Within DFT-PBEsol, NiAs-type SnCu is found to have a cell volume per atom of 18.3 A^3/atom. In experiments on it, the volume is 19.33 Å³/atom (diffraction).

Sn₂Ge₃S₂Te₃ (Cm) (+1% uniaxial strain along [100]) was studied in DFT-PBEsol, where its cell volume per atom equals 25.4 A^3/atom.

Within WC, K₂TeCl₄ (I4/mmm) is found to have a cell volume per atom of 30.5 A^3/atom.

Within rMS-RPBEl, BaCO₃ (Imm2) is found to have a cell volume per atom of 17.0 A^3/atom. In the lab, BaCO3 (Pnma) shows a volume of 15.23 Å³/atom (diffraction).

Within r²SCAN+D3(BJ), Rb₂ZrBr₆ (Fm-3m) is found to have a cell volume per atom of 33.4 A^3/atom.

Within DFT-HSE06, TiIrCu (Cmcm) (at 7.5 GPa) is found to have a cell volume per atom of 13.5 A^3/atom.

Within DFT-r2SCAN, LuCuS2 (P3m1) is found to have a cell volume per atom of 19.4 A^3/atom. In experiments on LuCuS2 (Pnma), the volume is 20.06 Å³/atom (diffraction).

Within DFT (LDA), SrBeSbH (P3m1) (-3% uniaxial strain along [0001]) is found to have a cell volume per atom of 17.4 A^3/atom.

Within DFT (LDA), A-type La₂O₃ (-1.5% uniaxial strain along [1-100]) is found to have a cell volume per atom of 15.5 A^3/atom. Experimentally, unstrained La2O3 (Ia-3) has a volume of 18.62 Å³/atom (diffraction).

Within HSEsol, CuIn₄AlTe₈ (P-42m) is found to have a cell volume per atom of 32.8 A^3/atom.

Pb3Hg2SeTe4 (R-3m) was studied in DFT (LDA), where its cell volume per atom equals 28.8 A^3/atom.

Within DFT (LDA), ZrRuPdSi₂ (I-4m2) is found to have a cell volume per atom of 15.0 A^3/atom.

SrMg₂As₂ (I4/mmm) was studied in PBEsol+D3(BJ), where its cell volume per atom equals 22.6 A^3/atom.

Within r²SCAN+D3(BJ)-ATM+SOC, SbB3P2As2 (P3m1) is found to have a cell volume per atom of 15.6 A^3/atom.

BeCdO₂ (I-42d) (at 6 GPa) was studied in DFT-PBEsol, where its cell volume per atom equals 10.0 A^3/atom.

SrInZn2Ga (Imm2) was studied in SOGGA11, where its cell volume per atom equals 24.1 A^3/atom.

MgScPt (I4mm) was studied in DFT-r2SCAN, where its cell volume per atom equals 18.6 A^3/atom.

Within DFT-r2SCAN, GaAlBN₃ (Imm2) is found to have a cell volume per atom of 9.1 A^3/atom.

Within DFT-r2SCAN, GaAl₄PSb₄ (R3m) (+2% biaxial strain in the (0001) plane) is found to have a cell volume per atom of 28.3 A^3/atom.

MgScCu2 (Fm-3m) (-2% biaxial strain in the (111) plane) was studied in DFT-HSE06, where its cell volume per atom equals 16.0 A^3/atom.

Within DFT-PBEsol, EuIrCuZn (R3m) is found to have a cell volume per atom of 19.1 A^3/atom.

Within GAM, In4PAsSb2 (R3m) (at 1 GPa) is found to have a cell volume per atom of 32.6 A^3/atom.

Within SOGGA, CdSiN2 (I-42d) is found to have a cell volume per atom of 11.7 A^3/atom.

La2PtGe3 (Pmm2) was studied in DFT-r2SCAN, where its cell volume per atom equals 23.3 A^3/atom.